Simulation summary

Task: estimate the HSE06+D3 result for clinocervantite (SbO₂).
Answer: calculated band gap 3.71 eV
In the lab, SbO2 (Pna21) shows a band gap of 3.26 eV (powder, UV-vis absorption at room temperature).

Q: What does r2SCAN, of the electrons alone give for Hf(CN₂)₂ in C2/m?
A: The birefringence is 0.991 and the refractive index is 2.153.

Q: What does r2SCAN meta-GGA give for LuPdIn in P6̄2m?
A: The width of the hyperbolic range of photon energy is 0.00 eV, the chroma C* is 2, the lightness L* is 77, the redness a* is 0.00, the yellowness b* is 2 and the least plasma energy over polarisations is 3.31 eV.

Task: estimate the r2SCAN meta-GGA result for Li₂BaSi₃ in P6/mmm.
Answer: volume 18.5 Å³ per atom

Task: estimate the r2SCAN meta-GGA result for Li₄MgS₃ in R3̄m.
Answer: calculated band gap 4.16 eV

Task: estimate the r2SCAN meta-GGA result for NaIr₂O₆ in P3̄1m.
Answer: density 7.16 g/cm³, energy above competing phases 30 meV/atom, cohesive energy 4.55 eV/atom and states at Fermi level 0.10 per eV per atom

Task: estimate the r2SCAN meta-GGA result for Rb₂ThO₃ in C2/m (temperature: 300).
Answer: lattice thermal conductivity in its best direction at 300 K by the Boltzmann equation in r2SCAN 1.91 W/(m K), lattice thermal conductivity in its worst direction at 300 K by the Boltzmann equation in r2SCAN 1.01 W/(m K), ratio of the best direction's lattice thermal conductivity to the worst's at 300 K by the Boltzmann equation in r2SCAN 1.89, mean lattice thermal conductivity with one isotope of each element at 300 K by the Boltzmann equation in r2SCAN 1.45 W/(m K), mean width of the phonons, as a share of their frequency, at 300 K by the Boltzmann equation in r2SCAN 3.8 % and share of the lattice thermal conductivity that is tunnelling between modes at 300 K by the Boltzmann equation in r2SCAN 17 %

Task: estimate the DFT (PBEsol) result for GaSi₂N₂ in P3̄m1.
Answer: energy of formation -0.59 eV per atom